Simulation summary

Measurements on Fe2As (P4/nmm) find an ordered moment of 1.28 μB (for Fe, neutron diffraction). We ran rVV10 on tetragonal Fe2As (P4/nmm) and found that its Fe spin moment is 2.43 Bohr magnetons.
In experiments on NiO (Fm-3m), the shear modulus is 90.77 GPa (single crystal, 298 K), the Young's modulus is 231.9 GPa (single crystal, 298 K), the Poisson's ratio is 0.28 (single crystal, 298 K), the C11 is 271 GPa (298 K, ultrasonic) and the C12 is 125 GPa (298 K, ultrasonic). We ran AM05 on NiO (Fm-3m) and found that its rigidity modulus μ of the isotropic aggregate is 72.2 GPa, its E (polycrystalline average) is 195 GPa, its ν (polycrystalline) is 0.352, its C11 is 381 GPa, its C12 is 139 GPa and its C13 is 139 GPa.
In experiments on B4C (R-3m), the static permittivity is 10 (rhombohedral). We ran PBE+D3 on rhombohedral B4C and found that its ε(0) is 9.2.
When monoclinic Cu2GeS3 (Cc) is calculated with PBE0, the C33 is 137 GPa, the C44 is 31.2 GPa and the C66 is 39.2 GPa.
When monoclinic SrGa2O4 (P21/c) is calculated with r²SCAN+D3 (remark: of the electrons alone, at long wavelengths), the index of refraction (n) is 1.78 and the double refraction is 0.0389.
Experimentally, Si2ON2 (Cmc21) has a = 8.872, b = 5.492, c = 4.849 Å (diffraction, on the paper's own axes). When Si2ON2 (Cmc21) is calculated with revTPSS, the unit-cell edge length a is 8.939 Å, the cell parameter along the b axis is 5.530 Å and the length of lattice vector c is 4.870 Å.
When monoclinic Ba2ZnSi2O7 (C2/c) is calculated with PBE+D3, the theoretical direct gap Eg^dir is 4.30 eV.
In experiments on Bi2Se3 (R-3m), the Debye temperature is 182 K. When alpha-Bi2Se3 is calculated with vdW-DF2, the sound velocity, longitudinal is 2.65 km/s, the shear sound velocity is 1.52 km/s and the Debye temperature is 151 K.